compound & symmetry & case & theory & remark & result & experiment \\
\hline
intermetallic Mn3FeAl4 & I4/mmm, #139 & (301) surface & DFT-r2SCAN & - & surface energy 1.89 J/m² & - \\
AlAsO3 (aluminum arsenite) & R-3, #148 & - & DFT-HSE06 & - & calculated band gap 5.54 eV & - \\
intermetallic FePd4Pt5 & Cmmm, #65 & (010) surface & DFT-r2SCAN & - & work function 5.03 eV & - \\
LiMgVO4 (lithium magnesium vanadium oxide) & Cmcm, #63 & - & DFT-r2SCAN & - & volume 10.7 Å³ per atom & volume = 10.80 Å³/atom (293 K, diffraction) \\
In1 Se1 Te1 & P21/c, #14 & - & G0W0 with the Wannier-Mott model (from r2SCAN) & estimated for the indirect exciton, with the direct one at 1.46 eV, and with the binding by the Wannier-Mott model & calculated optical gap by G0W0 and the Bethe-Salpeter equation 1.32 eV & - \\
FeSbO3 & Pnma & - & r2SCAN+U & - & largest altermagnetic splitting 0.32 eV; mean altermagnetic splitting 0.043 eV; lead of the best altermagnetic order over the best other 18.3 meV per magnetic atom & - \\
Rb2CoPd2S4 (rubidium cobalt palladium sulfide) & Fmmm, #69 & - & DFT-HSE06 & the magnetic order is undecided & net moment 0.00 μB per atom & - \\
Al4 As4 Cd1 Se1 & R3m, #160 & - & r2SCAN+rVV10 & - & net moment 0.00 μB per atom & - \\
Cs2AgNbS4 (cesium silver niobium sulfide) & Fddd, #70 & - & AMSET (on r2SCAN's bands) & - & mobility of electrons in the cell 0.9 cm²/(V s); mobility of holes in the cell 1.6 cm²/(V s) & - \\
MgCo2Si & P4/mmm & - & PBEsol+DMFT at 600 K with a fixed double counting, paramagnetic & - & paramagnet's gap by DMFT 0.0 eV; mass enhancement by DMFT 1.50; electronic heat capacity coefficient γ by DMFT, per formula unit 9.6 mJ/(mol K²); largest instantaneous local moment along one axis by DMFT 1.31 μB; paramagnet's largest lasting local moment along one axis by DMFT 0.19 μB & - \\
K2NaAlF6 (dipotassium sodium hexafluoroaluminate) & Fm-3m, #225 & - & AFQMC on the volume (with the RPA's size correction and r2SCAN's curve) & - & bulk modulus by AFQMC 59 GPa; volume by AFQMC 13.15 Å³ per atom & volume = 13.36 Å³/atom (diffraction) \\
intermetallic Ta2Be17 & R-3m, #166 & - & DFT-r2SCAN & - & density 5.14 g/cm³; energy above competing phases -26 meV/atom; cohesive energy 4.43 eV/atom; states at Fermi level 0.19 per eV per atom & density = 5.05 g/cm³ (X-ray density) \\